Crystal	Symmetry	System	Functional	Remark	Volume [A^3/atom]	measured
CrN	I4/mmm	-	vdW-DF-cx	-	8.6	CrN (Fm-3m): volume = 8.92 Å³/atom (diffraction)
NaBiSn₂O₆	R3	-	HSE03+SOC	-	12.9	-
Sr₂Sn	Fm3̄m	-	DFT-LDA	-	39.7	Sr2Sn (Pnma): volume = 37.94 Å³/atom (diffraction)
Cd₃Se₂Te	P3m1	-	DFT (PBEsol)	-	29.9	-
antifluorite K₂Te	-	+3% uniaxial strain along [001]	SCAN	-	45.2	unstrained K2Te (Fm-3m): volume = 46.50 Å³/atom (diffraction)
1T-TaSe₂	-	+0.8% uniaxial strain along [11-20]	HSE06+D3(BJ)	-	20.3	unstrained TaSe2 (P63/mmc): volume = 21.67 Å³/atom (diffraction)
YTi2Ru3	P4/mmm	-	r2SCAN meta-GGA	-	16.0	-
TiPd₂	Immm	-	PET-MAD-S 1.6 (machine-learned potential)	doubtful: it relaxed to a cell whose proportions differ from the given one's by over 8%	15.2	-
Cu₂HgSiSeTe₃	Cm	-	r2SCAN meta-GGA	-	26.6	-
ZrPd₂Mg	P6₃/mmc	-	DFT (PBEsol)	-	17.5	-
half-Heusler VNiSb	-	at 2.5 GPa	r2SCAN+rVV10	-	16.3	-
Cu₂Lu₂STe₃	C2	-	MACE-MPA-0 (machine-learned potential)	-	25.3	-
AgPd	P4/nmm	4 + 4 superlattice	SG4	-	15.5	-
SrNiCuZn	R3m	-	PET-OMat-S (machine-learned potential)	-	20.4	-
SrPbCl₄	R3̄m	1 + 1 superlattice	DFT (PBEsol)	-	27.6	-
Cs₂Na₃LiBiAs	Pm	-	DFT-LDA	-	32.6	-
HgI2-type ZnCl₂	-	-	PBEsol+D3(BJ)	-	21.3	ZnCl2 (P21/c): volume = 25.10 Å³/atom (diffraction)
L12 Ni3Fe	Pm-3m	-3% uniaxial strain along [110]	DFT-LDA	-	10.1	unstrained Ni3Fe (Pm-3m): volume = 11.14 Å³/atom (diffraction)
SeOCl₂	P2₁/m	-	vdW-DF3-opt2	-	23.8	-
InB₃P₂As₂	Cm	-	r2SCAN meta-GGA	-	15.7	-
VWCu₂	Cmmm	-	r2SCAN meta-GGA	-	13.1	-
CaSnF₆	Fm3̄m	-	DFT-LDA	-	17.9	-
MgPb₂Se₃	P3̄m1	-1.2% biaxial strain in the (0001) plane	DFT-LDA	-	24.6	-
CsH₂I	Pmmn	-	SevenNet-0+D3(BJ) (machine-learned potential)	doubtful: it relaxed to a cell whose proportions differ from the given one's by over 8%	29.1	-
half-Heusler ZrIrAs	-	-	HSE06 hybrid DFT	-	18.9	-
LaTaAs₂	R3̄m	-	DFT (PBEsol)	-	21.8	-
Cd₂Ga₂S₅	P3̄m1	-	optB88-vdW	-	21.9	-
Ba₃Zn₃SbAs₂H₃	R3	-	HSE06 hybrid DFT	-	21.7	-
InGa₄AlSb₆	P3m1	-4.5% uniaxial strain along [11-20]	MACE-MPA-0 (machine-learned potential)	-	30.2	-
CdZn2In2O6	R3m	+3% biaxial strain in the (11-20) plane	HSE06 hybrid DFT	-	13.9	-
FeCd2Ag	P4/mmm	+1% biaxial strain in the (001) plane	HSE06 hybrid DFT	doubtful	18.2	-
CaMg2P2O8	P-3	-	HSE06 hybrid DFT	-	13.5	-